{"compound": "SrSnS3", "space_group": "#194", "method": "PBE+D3(BJ)", "enthalpy of formation [eV/atom]": -1.02}
{"compound": "B2NP", "space_group": "#115", "method": "PET-OMAD-S (machine-learned potential)", "remark": "without LO-TO splitting", "highest optical phonon frequency at Γ [cm⁻¹]": 906}
{"compound": "HfWO5", "space_group": "Pmn21", "system": "+2% biaxial strain in the (100) plane", "method": "r2SCAN", "CBM effective mass [m₀]": 0.86}
{"compound": "Zr4Co7Ge6", "space_group": "#229", "system": "+1.6% biaxial strain parallel to (001)", "method": "PBEsol", "volume [A^3/atom]": 14.1}
{"compound": "TaMoSe4", "system": "isolated sheet, uniaxial strain of +2% in the sheet plane, transverse to the shortest primitive vector", "method": "SCAN", "DOS near E_F (about ±0.2 eV) [states/eV per atom]": 0.486}
{"compound": "defect chalcopyrite cadmium gallium telluride", "space_group": "#82", "method": "PBEsol", "volume [A^3/atom]": 31.3, "experiment": "volume = 31.32 Å³/atom (diffraction)"}
{"compound": "TiMoS4", "space_group": "#187", "system": "at the lattice parameters of WMoS4", "method": "rSCAN", "computed band gap [eV]": 0.00}
{"compound": "BiP6", "space_group": "#12", "system": "[001] axis strained by +1.5%, remaining dimensions unchanged", "method": "PBEsol", "DOS near E_F (about ±0.2 eV) [states/eV per atom]": 0.404, "strain energy E_s [meV/atom]": 0.701, "stress along the uniaxial loading direction (positive for tension) [GPa]": 0.894}